Computed values

In3P2As [I-4m2], -0.8% isotropic strain within the (100) plane by DFT-r2SCAN => cell volume per atom 26.4 Å³/atom
CdZn4STe4 [Imm2] by DFT-PBE => cell volume per atom 28.5 Å³/atom
ZnMgTe2 [P3m1] by DFT-PBE => cell volume per atom 32.0 Å³/atom
SbGa2PAs2 [Cm] by PET-OMAD-S (machine-learned potential) => cell volume per atom 23.7 Å³/atom
α-SnSe [Pnma] by rev-vdW-DF2 => cell volume per atom 27.3 Å³/atom [experiment: SnSe (Fm-3m): volume 27.27 Å³/atom (diffraction)]
Mo5W2N7 [P-6m2] by DFT-PBE => cell volume per atom 10.3 Å³/atom
In6AsSb5 [P3m1], +1% isotropic strain within the (0001) plane by PBEsol+D3(BJ) => cell volume per atom 33.4 Å³/atom
antiperovskite InY3C by DFT-PBE => cell volume per atom 23.8 Å³/atom
rock-salt TiC [Fm-3m] by r2SCAN+rVV10 => cell volume per atom 10.1 Å³/atom [experiment: volume 10.13 Å³/atom (diffraction)]
Zr2BaPbO6 [P4/mmm] by DFT-r2SCAN => cell volume per atom 14.6 Å³/atom
SnHfCa2O6 [Fm-3m], under 4.5 GPa by SevenNet-l3i5 (machine-learned potential) => cell volume per atom 13.2 Å³/atom
Ni4CoSi10 [R-3m], under 9 GPa by DFT-PBE => cell volume per atom 12.7 Å³/atom